{"compound": "Rb2LiIrBr6", "space_group": "P-3m1", "method": "r2SCAN+SOC", "E_f [eV atom⁻¹]": -1.45}
{"compound": "InAl2N3", "space_group": "P3m1", "system": "+2% uniaxial strain along [0001], other dimensions held", "method": "DFT-PBEsol", "strain energy per atom [meV atom⁻¹]": 5.453, "σ_uniaxial (tensile > 0) [GPa]": 7.354}
{"compound": "Ni8Sn", "space_group": "I4/mmm", "method": "DFT-r2SCAN", "E_f [eV atom⁻¹]": -0.01}
{"compound": "ordered Pb2CdS1.5Se1.5", "space_group": "C2/m", "system": "+0.75% uniaxial strain along [010]", "method": "DFT-HSE06", "longest Pb bond length in the first coordination shell [Å]": 3.127, "strain averaged over the two transverse directions [%]": -0.222}
{"compound": "monoclinic gallium(III) oxide", "system": "-1% uniaxial strain along [010]", "method": "WC", "atomic volume [Å3/atom]": 10.6, "measured": "unstrained Ga2O3 (C2/m): volume 10.44 Å³/atom (273 K, diffraction)"}
{"compound": "ZrAgGa2", "space_group": "P4/mmm", "system": "at 1.5 GPa", "method": "DFT-HSE06", "density of states within about 0.2 eV of the Fermi energy [states/eV per atom]": 0.273, "average v_F [10⁵ m/s]": 7.951}
{"compound": "Ca2ScWO6", "space_group": "C2/m", "method": "DFT (LDA)", "density of states within about 0.4 eV of the Fermi energy [states/eV per atom]": 0.359}
{"compound": "LiGeN", "space_group": "P63mc", "method": "vdW-DF3-opt1", "atomic volume [Å3/atom]": 12.0}
{"compound": "Ta3C2", "space_group": "R-3m", "method": "DFT-r2SCAN", "ab-plane electron-phonon resistivity at 300 K [micro-ohm cm]": 18.86, "phonon resistivity ρ_ph parallel to c at T = 300 K [micro-ohm cm]": 9.448, "electron-phonon interaction constant lambda": 0.377, "electronic mean free path at T = 300 K [nm]": 9.514}
{"compound": "CsKCaBrI3", "space_group": "Imm2", "method": "DFT-HSE06", "lowest optical phonon frequency at Γ (imaginary shown as negative) [cm^-1]": -41.81}
{"compound": "RbLiWO4", "space_group": "I-4", "method": "B3PW91", "calculated minimum vertical band gap [eV]": 6.852}
{"compound": "LuPd2Ga2", "space_group": "I4/mmm", "system": "on the lattice of LuPd2Si2", "method": "DFT-r2SCAN", "product of resistivity and electron mean free path along the c direction [10⁻¹⁶ Ω m²]": 12.45}
{"compound": "ordered Si0.75Sn0.25", "space_group": "Pm-3m", "method": "rev-vdW-DF2", "atomic volume [Å3/atom]": 18.6}
{"compound": "Sr3SSe2", "space_group": "P-3m1", "system": "-0.5% uniaxial strain along [1-100]", "method": "PET-MAD-S 1.6 (machine-learned potential)", "lowest optical phonon frequency at Γ (imaginary shown as negative) [cm^-1]": 78.50}
{"compound": "Ti2SbS", "space_group": "R3m", "method": "MACE-MPA-0 (machine-learned potential)", "lowest optical phonon frequency at Γ (imaginary shown as negative) [cm^-1]": 114.2}
{"compound": "strontium indate (SrIn2O4)", "space_group": "Ama2", "method": "DFT-PBEsol", "remark": "without LO-TO splitting", "highest phonon wavenumber at q = 0 (without LO–TO splitting) [cm^-1]": 627}
{"compound": "Sc4PdAu3Ag4", "space_group": "Imm2", "method": "DFT-PBEsol", "speed of sound (longitudinal, polycrystalline) [km s⁻¹]": 4.277, "transverse wave speed c_T in a polycrystalline solid [km s⁻¹]": 2.198, "Debye temperature (elastic) [K]": 281.2}
{"compound": "Ta3Se", "space_group": "Pm-3n", "method": "HSE03", "lowest optical phonon frequency at Γ (imaginary shown as negative) [cm^-1]": 79.04}
{"compound": "VIrPb", "space_group": "F-43m", "method": "PBEsol+DMFT", "highest long-lived on-site d-electron moment in the paramagnetic (PM) phase [μ_B]": 0.127, "max. instantaneous d moment [μ_B]": 1.940}
{"compound": "CsYIn2Br6", "space_group": "R3", "method": "DFT-HSE06", "atomic volume [Å3/atom]": 42.7}
{"compound": "beryllium telluride (BeTe)", "space_group": "P42/mnm", "method": "MS1", "energy relative to zinc blende [meV atom⁻¹]": 68.86}
{"compound": "LaInSe2", "space_group": "R3m", "method": "DFT-PBEsol", "calculated minimum vertical band gap [eV]": 1.520}
{"compound": "Sr2LaFe2RuO9", "space_group": "P-3m1", "method": "r2SCAN+SOC", "density of states within about 0.4 eV of the Fermi energy [states/eV per atom]": 0.231, "highest spin magnetic moment among all atomic sites [μ_B]": 3.693, "largest single-atom μ_orb (magnitude) [μ_B]": 0.027}
{"compound": "PdCdAu2", "space_group": "F222", "method": "DFT-PBEsol", "density of states within about 0.4 eV of the Fermi energy [states/eV per atom]": 0.267, "highest Gamma-point phonon wavenumber of the calculated cell [cm^-1]": 174.0, "ΔE_mix vs. I4/mmm PdAu3 and I4/mmm PdCd3 [meV atom⁻¹]": -116.5}
{"compound": "ZnSbSe", "space_group": "Pmn21", "method": "r2SCAN+rVV10", "remark": "doubtful: it includes the strain energy of another functional's geometry", "E_f [eV atom⁻¹]": -0.19}
{"compound": "NbNiGe", "space_group": "P4/nmm", "method": "optB86b-vdW", "density of states within about 0.2 eV of the Fermi energy [states/eV per atom]": 0.853}
{"compound": "Nb2CSb", "space_group": "P63/mmc", "system": "on the lattice of Hf2CSb", "method": "DFT-r2SCAN", "density of states within about 0.2 eV of the Fermi energy [states/eV per atom]": 0.688}
{"compound": "SrMg2N2", "space_group": "P-3m1", "method": "M06", "calculated bandgap energy [eV]": 3.62}
{"compound": "TiFeCoSi", "space_group": "F-43m", "system": "+1.5% biaxial strain in the (001) plane", "method": "LAK", "atomic volume [Å3/atom]": 12.0}
{"compound": "Pt2CuLi", "space_group": "Fm-3m", "method": "DFT-PBEsol", "bulk modulus K [GPa]": 176}
{"compound": "ordered Sc0.25Al0.75N", "space_group": "Amm2", "system": "-2.4% uniaxial strain along [010]", "method": "DFT-r2SCAN", "atomic volume [Å3/atom]": 11.3}
{"compound": "Sc2S2Se", "space_group": "Immm", "method": "DFT (LDA)", "remark": "without LO-TO splitting", "highest phonon wavenumber at q = 0 (without LO–TO splitting) [cm^-1]": 340}